Formula  Space group  System  Functional  Remark  Result  expt.
trigonal Ba₃As₂S₈  No. 164  biaxial ε_∥ = -0.75%, (0001) plane  DFT-r2SCAN  -  volume 27 Å³ per atom  -
cubic inverse perovskite Ca₃GeO  -  -  B1WC  -  calculated smallest direct gap 0.635 eV  Ca3GeO (Imma): optical gap = 0.8 eV (from a Tauc plot for a direct gap, at room temperature, by diffuse reflectance, on a pressed powder)
monoclinic NiPdGe₂  No. 11  -  PET-OMat-S (machine-learned potential)  without LO-TO splitting  highest zone-center phonon 243 cm⁻¹  -
tetragonal ordered AgAl₀.₅Ga₀.₅S₂  No. 121  -  LAK  -  calculated smallest direct gap 1.947 eV  -
tetragonal GeTiO₃  No. 99  external pressure of 4 GPa  DFT-PBEsol  doubtful  electron effective mass 1.03 electron masses  -
Au3InSb2  Cmcm  +2% uniaxial strain along [100]  DFT-HSE06  -  density of states within about 0.4 eV of the Fermi level 0.310 states/eV per atom  -
orthorhombic Ti₃Ga₃Al₂  No. 47  -  DFT-HSE06  -  density of states within about 0.2 eV of the Fermi level 0.390 states/eV per atom; shear modulus (Hill average) 83.91 GPa; Young's modulus (Hill average) 203.8 GPa; Poisson's ratio (Hill average) 0.215; longitudinal speed of sound in a polycrystal 6.532 km/s; transverse speed of sound in a polycrystal 3.938 km/s  -
SrHg2Sn2  P21/m  -  r2SCAN+SOC  -  formation energy -0.4 eV per atom  -
monoclinic ScInSe₃  No. 10  -  DFT-r2SCAN  -  hole mass (harmonic mean over directions) 0.703 m_e  -
TiFeAs  P-62m  -  DFT-HSE06  -  calculated band gap 0.0 eV  -
monoclinic K₃BAs₂  No. 15  -  DFT-HSE06  -  calculated smallest direct gap 2.408 eV; hole mass (harmonic mean over directions) 0.933 m_e  -
orthorhombic CaMgTi₂O₆  No. 31  -  mBJ  -  hole mass (harmonic mean over directions) 0.972 m_e  -
HP3-SiS₂  -  external pressure of 3 GPa  DFT (LDA)  -  hole mass (harmonic mean over directions) 0.947 m_e  -
cubic Zr₆CuZn  No. 200  -  DFT-PBEsol  -  volume 20 Å³ per atom  -
monoclinic NiFe₂Se₄  No. 12  biaxial ε_∥ = -2.25%, (001) plane  DFT (LDA)  -  density of states within about 0.2 eV of the Fermi level 0.974 states/eV per atom; spin polarisation near the Fermi level -39.80 %; largest spin moment on one atom 1.729 μB  -
tetragonal Pb₂SnTi₃O₉  No. 123  -  DFT-r2SCAN  -  hole mass (harmonic mean over directions) 0.473 m_e  -
orthorhombic ordered Ti₀.₂₅Zr₀.₇₅Co  No. 47  -  DFT-r2SCAN  -  density of states within about 0.2 eV of the Fermi level 1.063 states/eV per atom  -
orthorhombic Cu₂CdSnTe₄  No. 39  -  DFT-HSE06  doubtful: it includes the strain energy of another functional's geometry  formation energy -0.3 eV per atom  -
monoclinic Cd₂Sn₂SiO₈  No. 12  external pressure of 10 GPa  DFT-r2SCAN  -  volume 12 Å³ per atom  -
rhombohedral Li₃CuBr₆  No. 146  -  DFT-r2SCAN  -  magnetic moment 0.2 μB per atom  -
tetragonal MnAl₂  No. 123  constrained to the MnGa₂ lattice  r2SCAN+SOC  -  density of states within about 0.2 eV of the Fermi level 0.440 states/eV per atom; largest spin moment on one atom 2.243 μB; largest orbital moment on one atom, in size 0.004 μB  -
monoclinic CsNa₂TaTeSe₃  No. 8  -  HLE17  -  calculated smallest direct gap 1.926 eV  -
monoclinic In₂Cu₃SnSb₃  No. 8  uniaxial [010] strain of -3%  vdW-DF-cx  doubtful  density of states within about 0.2 eV of the Fermi level 0.441 states/eV per atom  -
orthorhombic KAlO₂  -  biaxial ε_∥ = -1.6%, (001) plane  r2SCAN+rVV10  -  volume 14 Å³ per atom  unstrained KAlO2 (Pbca): volume = 14.35 Å³/atom (diffraction)
Fe9Al8In4  P1  +2.25% biaxial strain in the (100) plane  WC  -  magnetic moment 0.8 μB per atom  -
Ni2MnTaO6  R3  -  PBEsol+DMFT  -  largest lasting moment of a d shell in the paramagnet 3.864 μB; largest instantaneous moment of a d shell 3.936 μB  -
K2NiBr4  I4/mmm  -  DFT-HSE06  -  largest spin moment on one atom 1.700 μB  -
hexagonal FePb  No. 191  parallel spin alignment  DFT-PBEsol  -  lattice constant a 5.379 Å; lattice constant c 4.583 Å; density 11.41 g/cm³; mean distance to the nearest neighbour 2.716 Å  -
Ta2Nb2MoP5  P-6m2  -2.25% uniaxial strain along [11-20]  PET-OMat-S (machine-learned potential)  -  volume 16 Å³ per atom  -
tetragonal Ca₂NiCu₃Ga₄  No. 115  -  r2SCAN+rVV10  -  volume 17 Å³ per atom  -
cubic CoCu₇  No. 225  -  DFT-PBEsol  not the ground state  formation energy 0.1 eV per atom  -
rhombohedral BaPbBr  No. 166  constrained to the BaPbI lattice  rev-vdW-DF2  -  elastic constant C11 28.92 GPa; elastic constant C12 11.42 GPa; elastic constant C13 -1.73 GPa; elastic constant C33 -7.65 GPa; elastic constant C44 2.50 GPa  -